formula & space group & functional & result & experiment \\
\hline
rutile-type iridium oxide & - & r²SCAN+rVV10 & a 4.472 Å; c lattice constant 3.160 Å & a = 4.499, c = 3.146 Å (rutile) \\
perovskite barium zirconium sulfide & - & vdW-DF2 & a 7.285 Å; b lattice parameter 10.221 Å; c lattice constant 7.180 Å & a = 7.06, b = 9.981, c = 7.025 Å (on the paper's own axes) \\
alpha-tin selenide & - & r²SCAN0 & a 11.700 Å; b lattice parameter 4.094 Å; c lattice constant 4.728 Å & a = 11.516, b = 4.151, c = 4.446 Å (295 K, powder XRD, on the paper's own axes) \\
euclase (AlBeHO$_{5}$Si) & - & PBE & a 4.679 Å; b lattice parameter 14.487 Å; c lattice constant 4.827 Å; lattice angle β 100.37 ° & c = 4.633 Å (euclase, monoclinic, single crystal, 300 K, P21/a setting, single-crystal XRD, on the paper's own axes) \\
hexagonal holmium manganite & P6$_{3}$cm, no. 185 & vdW-DF-cx & a 6.045 Å; c lattice constant 11.429 Å & a = 6.142, c = 11.42 Å (hexagonal) \\
PbSe$_{2}$Ta & P$\bar{6}$m2, no. 187 & PBE+D3 & a 3.428 Å; c lattice constant 9.361 Å & a = 3.44, c = 9.35 Å (diffraction) \\
CeK$_{2}$O$_{8}$P$_{2}$ & I4$_{1}$/amd, no. 141 & optB86b-vdW & a 6.880 Å; c lattice constant 17.708 Å & a = 7.032, c = 16.68 Å (diffraction) \\
MnPS3 & C2/m & PBEsol & a 5.948 Å; b lattice parameter 10.310 Å; c lattice constant 6.862 Å & a = 6.08 Å (on the paper's own axes) \\
beta-manganese sulfide & - & B3LYP & a 5.669 Å & a = 5.6 Å (sphalerite, 298 K) \\
rock salt rubidium fluoride & Fm$\bar{3}$m, no. 225 & revTPSS & a 5.705 Å & a = 5.64 Å (298 K) \\
europium titanate & Pm$\bar{3}$m, no. 221 & r²SCAN0 & a 3.881 Å & a = 3.905 Å (cubic perovskite, 300 K, synchrotron powder x-ray diffraction) \\
3R-CuLaO$_{2}$ & - & MS2 & a 3.842 Å; c lattice constant 16.767 Å & a = 3.83, c = 17.1 Å (diffraction) \\
CrF3 & R-3c & vdW-DF-cx & a 4.892 Å; c lattice constant 13.322 Å & a = 4.98, c = 13.22 Å (trigonal) \\
Cu$_{3}$SbSe$_{3}$ & Pnma, no. 62 & r²SCAN & a 8.018 Å; b lattice parameter 10.608 Å; c lattice constant 6.838 Å & a = 7.987, b = 10.614, c = 6.837 Å (diffraction, on the paper's own axes) \\
Cu4O3 & I41/amd & B3LYP & a 5.925 Å; c lattice constant 9.912 Å & a = 5.837, c = 9.932 Å \\
rhombohedral BiFeO3 & R3c & LAK & a 5.652 Å; c lattice constant 14.162 Å & a = 5.58, c = 13.9 Å (rhombohedrally distorted perovskite R3c) \\